PbSrHf2O6 (Amm2) | r²SCAN | calculated lowest direct bandgap 4.298 eV
VTa3O10 (Pm), at 4 GPa | GGA-PBEsol | calculated lowest direct bandgap 1.097 eV
AlGa7P3As5 (Pm), +1% biaxial strain in the (001) plane | GGA-PBEsol | calculated lowest direct bandgap 0.810 eV
Al4PbBaTe8 (P422) | GGA-PBEsol | calculated lowest direct bandgap 1.673 eV
InNaS2 (R-3m), +2.4% biaxial strain in the (0001) plane | GLLB-SC | calculated lowest direct bandgap 3.607 eV
B3Sb2As (Imm2), -1.5% biaxial strain in the (001) plane | HSE06+D3(BJ) | calculated lowest direct bandgap 1.931 eV
HfSe2 (P21/c), -2% biaxial strain in the (100) plane | r²SCAN | calculated lowest direct bandgap 1.166 eV [lab value: unstrained HfSe2 (1T, P-3m1): smallest direct gap = 2.02 eV (reflectivity)]
tin dioxide (SnO2) (Fd-3m) | HSE | calculated lowest direct bandgap 3.300 eV [lab value: SnO2 (P42/mnm): band gap = 3.6 eV (300 K, optical)]